Calculated properties

Compound	Space group	System	experimental value	Theory	Result
baddeleyite-type niobium oxynitride	P2<sub>1</sub>/c	-	volume 10.65 Å³/atom (diffraction)	DFT (r2SCAN)	atomic volume 10.7 Å3/atom
AgGa2AsSe2	I-4m2	-	-	DFT (r2SCAN)	lattice contribution to the thermal conductivity along a at 300 K (Boltzmann transport, r2SCAN functional) 2.44 W/m·K; κ<sub>L</sub> along b at 300 K (r2SCAN, phonon BTE) 2.44 W/m·K; κ<sub>L</sub> along c at 300 K (r2SCAN-BTE) 0.87 W/m·K; phonon MFP at 50% of cumulative κ<sub>L</sub> at 300 K from the Boltzmann transport equation with r2SCAN 12.6 nm; Tr(κ<sub>L</sub>)/3 of the isotopically pure material at 300 K (BTE, r2SCAN functional) 1.94 W/m·K; four-phonon scattering rate of heat-carrying phonons normalized to their total rate at 300 K (Boltzmann equation, r2SCAN functional) 25.3 %
Tm4B6O15	C2/c	-	-	DFT (r2SCAN)	modulus of rigidity (G) 90 GPa; Young's modulus of elasticity 230 GPa
Bi<sub>6</sub>CoO<sub>12</sub>	P-1	-	-	Slack's formula on r2SCAN's elastic constants	phonon thermal conductivity at T = 300 K (Slack model) 1.1 W/m·K
tetradymite-type Bi2Te2Se	R-3m	scheme: MBD-FI, parts: layers	-	HSE06+TS (on r2SCAN+D4's structures)	exfoliation energy per unit area (HSE06+TS-vdW) 16.0 meV/Å^2
SmTi<sub>4</sub>N<sub>6</sub>	Cmcm	-	-	DFT (r2SCAN)	compression modulus 236 GPa
(001) Li<sub>2</sub>SrGeTe<sub>4</sub> surface	I-42m	-	-	DFT (r2SCAN)	γ<sub>surf</sub> 0.38 J/m2
Cu<sub>2</sub>GaBS<sub>4</sub>	I-4	-	-	r2SCAN+rVV10	volumetric mass density 4.34 g/cm3; E<sub>compound</sub> − E<sub>competing</sub> phases 9 meV atom⁻¹; cohesive energy 4.30 eV/atom
ScPt<sub>2</sub>	I4<sub>1</sub>/amd	-	-	DFT (r2SCAN)	modulus of rigidity (G) 83 GPa; Young's modulus of elasticity 217 GPa
CuGeAsTe	R3m	-	-	Boltzmann equation in r2SCAN	mean fractional phonon linewidth ⟨Γ/ω⟩ at T = 300 K from r²SCAN 0.8 %
Zr<sub>3</sub>AlO	Pm-3m	-	-	DFT-PBEsol	compression modulus 147 GPa
(021) Ca<sub>3</sub>HgO<sub>4</sub> surface	Pmmn	-	-	DFT (r2SCAN)	γ<sub>surf</sub> 0.50 J/m2